DFT results

Q: What does DFT-r2SCAN give for Ba$_{24}$Nb$_{15}$TeO$_{64}$ [#160]?
A: The crystal density is 5.34 g/cm³, the E$_{hull}$ (compound itself excluded from the hull) is 44 meV per atom and the cohesive energy (E$_{coh}$) is 6.26 eV per atom.

Q: What does DFT-r2SCAN give for Ag$_2$In$_2$Te$_3$S [#5]?
A: The average volume per atom is 31.4 Å^3/atom.

Task: estimate the r2SCAN+rVV10 result for the (101) CuInSnSe$_4$ surface [#82] (remark: may be polar).
Answer: surface energy γ 0.59 J m-2

Task: estimate the DFT-r2SCAN result for the (10$\bar{1}$1) NbSn$_2$ surface [#180].
Answer: surface energy γ 1.13 J m-2

Task: estimate the r2SCAN, against HSE06's band edges result for Bi on S's site in Ag2Ga2SeS3 [C2].
Answer: position of the defect's donor level below E$_{CBM}$ 1.40 eV, acceptor ionisation energy (E$_A$ − E$_V$) 1.57 eV and ionization energy of the deepest defect level, measured from the nearer band edge 0.63 eV

Q: What does the study of a defect (r2SCAN, against HSE06's band edges, with one trapped carrier's self-interaction removed) give for an Au$_{\mathrm{Zn}}$ center in Cd$_2$ZnS$_3$ [#44]?
A: The E$_{form}$ (mid-gap Fermi level, growth conditions favoring the defect) is 1.08 eV.

Q: What does DFT-r2SCAN give for the (011) surface of La5N4 [Immm]?
A: The surface energy γ is 0.64 J m-2.

Q: What does DFT-r2SCAN give for the (001) Cu$_2$ZnSiTe$_2$S$_2$ surface [#5]?
A: The surface energy γ is 0.44 J m-2.

Q: What does DFT-HSE06 give for LiCu$_2$PS$_4$ [#121]?
A: The theoretical smallest valence-to-conduction band separation at the same k-point is 2.86 eV.

Task: estimate the DFT-r2SCAN result for Ca$_7$Sn$_{16}$TcO$_{32}$ [#8].
Answer: average volume per atom 15.3 Å^3/atom

Q: What does r2SCANh give for Ca$_2$CuZn$_2$P$_3$ [#194]?
A: The average volume per atom is 18.8 Å^3/atom.
As measured, Ca2CuZn2P3 (P63/mmc) has a volume of 19.04 Å³/atom (diffraction).

Q: What does DFT-r2SCAN give for La$_{32}$GeN$_{31}$ [#221]?
A: The total magnetic moment per atom is 0.00 μB per atom.

Task: estimate the DFT-HSE06 result for MgZrO$_3$ [#155].
Answer: theoretical E$_{gap}$ 5.87 eV

Task: estimate the r2SCAN+rVV10 result for Hf$_4$Ni$_{15}$Al [#123].
Answer: G 102 GPa and Young modulus 263 GPa

Task: estimate the DFT-r2SCAN result for ZnZrN2 [Pna21].
Answer: theoretical E$_{gap}$ 2.97 eV

Task: estimate the DFT-r2SCAN result for the (11$\bar{2}$0) Pd$_2$CdIn$_2$ surface [#164].
Answer: r²SCAN adsorption energy E$_{ads}$ of molecularly adsorbed H$_2$S -0.28 eV

Task: estimate the DFT-r2SCAN result for Sr$_2$TeF$_2$ [#139].
Answer: ΔE$_f$ -3.35 eV per atom

Q: What does DFT-PBEsol give for Sc$_2$WC$_2$ [#15]?
A: The average volume per atom is 13.7 Å^3/atom.

Q: What does r2SCAN+rVV10 give for La$_4$ON$_2$ [#166] (no spin)?
A: The average volume per atom is 21.0 Å^3/atom.

Q: What does a search for surface states (r2SCAN+rVV10) give for Mg4Te3S [Pmm2] (remark: may differ on a face or cut of like energy)?
A: The theoretical band gap of the surface at the semilocal level is 2.32 eV.

Task: estimate the DFT-r2SCAN result for LiSr4Si4N8F [P4nc].
Answer: theoretical E$_{gap}$ 2.74 eV

Task: estimate the DFT-r2SCAN result for Mo.
Answer: crystal density 10.18 g/cm³, E$_{hull}$ (compound itself excluded from the hull) -2 meV per atom, cohesive energy (E$_{coh}$) 5.62 eV per atom and DOS at the Fermi level 0.55 per eV per atom
Measurements on it find a density of 10.28 g/cm³ (bcc, 293 K) and a cohesive energy of 651 kJ/mol (standard atomisation enthalpy).

Task: estimate the DFT-r2SCAN result for the (310) Ta$_4$Nb$_4$Ru surface [#12].
Answer: vacuum work function 4.59 eV

Task: estimate the DFT-r2SCAN result for Zr$_5$Au$_3$ [#123].
Answer: average volume per atom 20.8 Å^3/atom

Q: What does DFT-r2SCAN give for Li$_3$Bi$_5$(PO$_4$)$_6$ [#146]?
A: The hole self-trapping energy is 1.05 eV and the hole polaron level above the VBM is 2.70 eV.

Q: What does r2SCAN+rVV10 give for HfSiTe [#129]?
A: The crystal density is 8.35 g/cm³, the E$_{hull}$ (compound itself excluded from the hull) is -23 meV per atom, the cohesive energy (E$_{coh}$) is 5.48 eV per atom and the DOS at the Fermi level is 0.21 per eV per atom.
Experimentally, it has a density of 8.47 g/cm³ (calculated from lattice parameters).

Task: estimate the DFT-r2SCAN result for Ca$_{13}$Ir$_2$ [#2].
Answer: ΔE$_f$ -0.17 eV per atom

Q: What does DFT-HSE06 give for Li$_5$ICl$_4$ [#166]?
A: The theoretical E$_{gap}$ is 4.23 eV.

Q: What does r2SCAN+U give for momoiite (Mn$_3$V$_2$Si$_3$O$_{12}$)?
A: The crystal density is 4.34 g/cm³ and the E$_{hull}$ (compound itself excluded from the hull) is 14 meV per atom.

Q: What does DFT-HSE06 give for HfZr2N4 [Pnma]?
A: The theoretical E$_{gap}$ is 1.98 eV.

Q: What does DFT-HSE06 give for CsAg$_3$Se$_2$ [#12]?
A: The total magnetic moment per atom is 0.00 μB per atom.

Q: What does DFT-r2SCAN give for the (131) Pu$_2$Al$_3$Si$_4$ surface [#64]?
A: The vacuum work function is 4.13 eV.